Computed values

With hybrid DFT (HSE06), we obtain for Hg2Cd4SeTe5 (space group P3m1) a volume of 34 Å³/atom.
Calculations on MoAs (space group P-6m2) with rMS-RPBEl yield a volume of 16 Å³/atom.
With HSEsol, we obtain for YbNi4Au (space group F-43m) (remark: doubtful) a volume of 14 Å³/atom.
Calculations on GaAl4P5 (space group Imm2) with N12 yield a volume of 20 Å³/atom.
Calculations on Mg2CdS2Se (space group Cmc21) with MS-PBEl yield a volume of 25 Å³/atom.
Calculations on SrCu2O2 (space group I41/amd) (+1% [001] uniaxial strain) with rigid-ion Morse (force field) (remark: doubtful: it relaxed to a cell whose proportions differ from the given one's by over 8%) yield an energy relative to the unstrained cell of 0.681 meV/atom and a uniaxial stress, positive in tension of 1.574 GPa.
Calculations on HfTi2C2 (space group R-3m) with DFT-PBEsol yield a resistivity times mean free path, ρλ (in the basal plane) of 14.97 10⁻¹⁶ Ω m², a resistivity times mean free path, ρλ (along c) of 27.39 10⁻¹⁶ Ω m² and a Poisson's ratio (Hill average) of 0.305.
Calculations on Sr2YAlAg2Se6 (space group Cm) with DFT-PBEsol yield a lowest optical phonon at the zone centre (negative if imaginary) of 24.63 cm⁻¹.
Calculations on LaPdGa2Al4 (space group P4/mmm) with DFT-PBEsol yield a resistivity at 300 K of 17 μΩ cm.
Calculations on hexagonal Gd2O2S (space group P-3m1) with DFT-PBEsol (remark: without LO-TO splitting) yield a highest zone-center phonon of 434 cm-1.
With revPBE0, we obtain for Mg5STe4 (space group Imm2) a computed smallest direct gap of 3.641 eV.
Calculations on Zr3N2S (space group P63/mmc) with hybrid DFT (HSE06) (remark: doubtful: it includes the strain energy of another functional's geometry) yield a formation energy of -1.8 eV/atom.
With DFT-PBEsol, we obtain for rock-salt calcium monoselenide (space group Fm-3m) (remark: without LO-TO splitting) a highest zone-center phonon of 183 cm-1. Experiment gives it a highest zone-centre phonon of 168 cm⁻¹ (single crystal, infrared reflection).
With DFT (LDA), we obtain for Hf2In (space group P63/mmc) a computed band gap of 0.0 eV.
Calculations on NiRhPt4Al6 (space group I4/mmm) with PET-OMat-S (machine-learned potential) yield a volume of 14 Å³/atom.
Calculations on Ni2PdPt3Sb6 (space group R-3) with DFT-PBEsol yield a volume of 19 Å³/atom.
With MACE-MPA-0 (machine-learned potential), we obtain for Nb3Fe3Ni3In2Ga (space group Imm2) a volume of 14 Å³/atom.
Calculations on Fe8Co2GaSn (space group I4/mmm) with PET-OMat-S (machine-learned potential) (remark: without LO-TO splitting) yield a highest zone-center phonon of 283 cm-1.
Calculations on GaRh3 (space group I4/mmm) with r2SCAN+rVV10 yield a formation energy of -0.4 eV/atom.
With DFT (r2SCAN), we obtain for La4P3Sb (space group Cmmm) a lowest optical phonon at the zone centre (negative if imaginary) of 72.55 cm⁻¹.
Calculations on gamma-dinickel orthosilicate ((110) biaxial strain, ε = -0.8%) with r2SCAN+rVV10 yield a largest spin moment on one atom of 1.680 μB, an energy relative to the unstrained cell of 1.471 meV/atom and a mean in-plane stress, positive in tension of -3.215 GPa. As measured, Ni2SiO4 (Pnma) has an ordered moment of 2.08 μB (for Ni, the larger of two sites' moments, at 2 K, by neutron diffraction, on a powder).
With HISS+SOC, we obtain for Ca3Sb2S4Te2 (space group R-3m) a computed smallest direct gap of 1.374 eV.
Calculations on beta-mercury(II) sulfide (space group F-43m) ((001) biaxial strain, ε = +1%) with Stillinger-Weber (force field) yield an energy relative to the unstrained cell of 1.240 meV/atom and a mean in-plane stress, positive in tension of 0.786 GPa.
With r2SCAN+D3(BJ)-ATM, we obtain for Cs5CuO2Te (space group P4/mmm) (remark: without LO-TO splitting) a highest zone-center phonon of 616 cm-1.